Computed values

MgZnNF(112̄0) in P6̄m2, No. 187, 3.5 Å slab by HSEsol → calculated minimum direct band gap 3.667 eV
P2Se3 in P21/c, sheet, 1 layer by DFT-HSE06 → calculated minimum direct band gap 2.926 eV
MgCdTe₂(112̄0) in P3m1, No. 156, 7.0 Å slab by HSE06@PBE → calculated minimum direct band gap 2.799 eV
zinc-blende CdTe in F-43m, (110) surface, 9.2 Å film by PBE+D3 → calculated minimum direct band gap 1.483 eV; vs measured: bulk CdTe (F-43m): band gap = 1.5 eV (bulk)
K₃Cl₂Br(001) in Immm, No. 71, 6.9 Å slab by DFT-PBE → calculated minimum direct band gap 3.876 eV
paraguanajuatite (Bi₂Se₃), 2D sheet, layer count 1 by PBE0@PBE → calculated minimum direct band gap 2.358 eV; vs measured: Bi2Se3 (tetradymite-type layered, R-3m): optical gap = 0.82 eV (few layers, film, 2 layers, optical absorption)
Ga₂TeSe in R3m, No. 160, 2D sheet, N = 2 layers by PBE+D3(BJ) → calculated minimum direct band gap 0.907 eV; vs measured: GaTe0.5Se0.5 (alloy, monoclinic, C2/m): band gap = 1.8 eV (nanostructure, photoluminescence)
K3AuGe4 in Pmmn by HSE06@PBE → calculated minimum direct band gap 1.252 eV
SiO2, (0001) film, about 13 Å thick by HSE06@PBE → calculated minimum direct band gap 5.782 eV
zinc-blende GaP in F-43m, (110) surface, 3.8 Å film by PBE+D3 → calculated minimum direct band gap 2.085 eV; vs measured: bulk GaP (F-43m): smallest direct gap = 2.77 eV (E0 transition)
gamma-Y₂Si₂O₇(010), 5.4 Å slab by HSE06@PBE → calculated minimum direct band gap 5.426 eV
diamond-cubic Ge(110), 18.3 Å layer with hydrogen surface passivation by DFT-PBE → calculated minimum direct band gap 0.384 eV